According to r2SCAN, Ga2C [P-1] has an atomic volume of 14.5 Å^3/atom.

According to r2SCAN+D4, bismuth zinc titanate (Bi2ZnTiO6) [Cm] has an atomic volume of 16.2 Å^3/atom.

When Sb2TeSe2 (R3m) is measured, the volume is 28.79 Å³/atom (diffraction). At the r2SCAN+rVV10 level, Sb2TeSe2 [R3m] shows an atomic volume of 29.0 Å^3/atom.

Experimentally, CuSiO3 (R-3) has a volume of 15.50 Å³/atom (diffraction). At the r2SCAN+U+rVV10 level, black dioptase (copper metasilicate) shows an atomic volume of 15.5 Å^3/atom.

According to r2SCAN, Ra2BaIrO6 [R-3] has an atomic volume of 17.4 Å^3/atom.

At the HSE06 level, Cu2Ge3O8 [C2/m] shows an atomic volume of 10.3 Å^3/atom.

According to r2SCAN+rVV10, Sn2SiO6 [P21] has an atomic volume of 11.7 Å^3/atom.

At the r2SCAN+U level, Fe2OF4 [Amm2] shows an atomic volume of 13.4 Å^3/atom.

According to r2SCAN+rVV10, AgGeSiTe4 [P2/c] has an atomic volume of 31.5 Å^3/atom.

In the lab, ZnIn2S4 (R3m) shows a volume of 22.65 Å³/atom (diffraction). At the r2SCAN level, zinc indium sulfide (ZnIn2S4) [I-4] shows an atomic volume of 24.2 Å^3/atom.

At the r2SCAN level, Y2Ru2Al [Immm] shows an atomic volume of 20.0 Å^3/atom.

According to r2SCAN, Zn2TiMoN4 [I4/mmm] has an atomic volume of 9.8 Å^3/atom.

According to r2SCAN, CuSi2 [Pmma] has an atomic volume of 16.6 Å^3/atom.

At the r2SCAN+U level, NiAl3O4(OH)4 [Pmn21] shows an atomic volume of 7.4 Å^3/atom.

At the r2SCAN level, MnCo2Al8 [Cmmm] shows an atomic volume of 16.3 Å^3/atom.

At the r2SCAN level, Sr2ZnTl2Sn [Cm] shows an atomic volume of 28.9 Å^3/atom.

At the r2SCAN+rVV10 level, Co5Al2Te3 [P-3m1] shows an atomic volume of 16.6 Å^3/atom.

At the r2SCAN+rVV10 level, NbO(SeO3)F [R3] shows an atomic volume of 18.0 Å^3/atom.

At the r2SCAN level, CrGa2 [P4/mmm] shows an atomic volume of 16.1 Å^3/atom.

At the r2SCAN level, ScNi4Si3 [Amm2] shows an atomic volume of 12.4 Å^3/atom.

At the r2SCAN level, CsRb3Au4 [R-3m] shows an atomic volume of 43.5 Å^3/atom.

According to r2SCAN, Ru4C [P2/m] has an atomic volume of 12.5 Å^3/atom.

According to r2SCAN+rVV10, HgMn4Te4 [P4/nmm] has an atomic volume of 29.0 Å^3/atom.

In the lab, YCu2 (Imma) shows a volume of 18.07 Å³/atom (diffraction). At the MS2 level, YCu2 [Imma] shows an atomic volume of 17.4 Å^3/atom.